{"formula": "hollandite-type NaMn4O8", "xc": "r²SCAN+U", "largest atom-resolved magnetic moment [μ_B]": 2.91, "saturation magnetic polarisation J_s [T]": 1.09, "absolute DOS spin polarization at E_F [%]": 100, "energy change from FM to the most stable non-FM ordering [meV per magnetic atom]": 6}
{"formula": "Li2Ba2BeSi5O14", "sg": "C2, No. 5", "xc": "r2SCAN", "density ρ [g/cc]": 3.75, "cohesive energy (E_coh) [eV atom⁻¹]": 6.12}
{"formula": "Hg3AsS4Br", "sg": "P6_3mc, No. 186", "xc": "r2SCAN", "density ρ [g/cc]": 6.26, "E_hull (compound itself excluded from the hull) [meV atom⁻¹]": 8, "cohesive energy (E_coh) [eV atom⁻¹]": 2.22}
{"formula": "BaLa2FeS5", "sg": "I4/mcm", "xc": "r2SCAN", "magnetization M [μB/atom]": 0.00}
{"formula": "Ni2GaOF5", "sg": "I4_1md, No. 109", "xc": "r²SCAN+U", "density ρ [g/cc]": 5.05, "E_hull (compound itself excluded from the hull) [meV atom⁻¹]": 52}
{"formula": "Zn3FeSe4", "sg": "P-4m2, No. 115", "case": "transition: Néel", "xc": "PBE force theorem", "θ_CW (magnetic force theorem) [K]": -516, "magnon bandwidth W (force theorem) [meV]": 87, "force-theorem magnon velocity [km/s]": 36.0}
{"formula": "LiNi3Si2O8", "sg": "R-3m", "xc": "r²SCAN+U", "calculated energy band gap [eV]": 0.00}
{"formula": "Si(TeO3)2", "sg": "P2_1, No. 4", "xc": "HSE06", "calculated direct band gap [eV]": 4.77}
{"formula": "LaCuMgSeS2", "sg": "Cmcm, No. 63", "xc": "HSE06", "calculated direct band gap [eV]": 2.12}
{"formula": "Zr4GeSb7", "sg": "Pm", "xc": "r2SCAN", "density ρ [g/cc]": 7.59, "E_hull (compound itself excluded from the hull) [meV atom⁻¹]": -2, "cohesive energy (E_coh) [eV atom⁻¹]": 4.35, "electronic density of states at the Fermi level N(E_F) [per eV per atom]": 0.26}
{"formula": "Na3Al5O9", "sg": "P-3m1, No. 164", "xc": "r2SCAN", "density ρ [g/cc]": 3.32, "E_hull (compound itself excluded from the hull) [meV atom⁻¹]": 102, "cohesive energy (E_coh) [eV atom⁻¹]": 5.61}
{"formula": "MnCoSi", "sg": "P-3m1, No. 164", "xc": "r²SCAN+rVV10", "magnetization M [μB/atom]": 0.67}
{"formula": "ReCoB", "sg": "Pnma, No. 62", "xc": "r2SCAN", "ΔE_f [eV atom⁻¹]": -0.22}
{"formula": "La4Zr3O12", "sg": "P-1", "xc": "PBE", "ΔE_f [eV atom⁻¹]": -3.45}
{"formula": "NiU3O10", "sg": "P-1, No. 2", "xc": "r²SCAN+U", "density ρ [g/cc]": 7.70, "E_hull (compound itself excluded from the hull) [meV atom⁻¹]": -19}
{"formula": "CrB2", "sg": "P6_3/mmc, No. 194", "xc": "PBE", "density ρ [g/cc]": 5.01, "cohesive energy (E_coh) [eV atom⁻¹]": 5.82, "electronic density of states at the Fermi level N(E_F) [per eV per atom]": 0.17, "expt.": "CrB2 (P6/mmm): density = 5.22 g/cm³ (pycnometry)"}
{"formula": "Pt2NiGa", "sg": "I4/mmm, No. 139", "xc": "r2SCAN", "cell volume per atom [Å³ per atom]": 13.8}
{"formula": "ScOBr", "sg": "Pmmn, No. 59", "xc": "derived from diffusion Monte Carlo on cohesion (with LDA's fixed nodes, against r²SCAN+rVV10)", "downward DMC correction to the cohesive energy [eV atom⁻¹]": 0.31}
{"formula": "KBF4", "sg": "I41/a", "xc": "r²SCAN+rVV10", "cell volume per atom [Å³ per atom]": 13.0, "expt.": "KBF4 (Pnma): volume = 13.97 Å³/atom (diffraction)"}
{"formula": "NiICl", "sg": "R3m, No. 160", "xc": "r²SCAN+rVV10", "density ρ [g/cc]": 5.02, "cohesive energy (E_coh) [eV atom⁻¹]": 3.22}
{"formula": "K2MgFeF6", "sg": "P4/mmm", "xc": "r2SCAN", "cell volume per atom [Å³ per atom]": 13.2}
{"formula": "LaZnGeH", "sg": "P4/nmm, No. 129", "xc": "PBE", "magnetization M [μB/atom]": 0.00}
{"formula": "YBiSe3", "sg": "Pnma", "xc": "r²SCAN+rVV10", "cell volume per atom [Å³ per atom]": 26.3}
{"formula": "Ge5As2Te", "sg": "Imm2", "xc": "r²SCAN+rVV10", "calculated energy band gap [eV]": 0.00}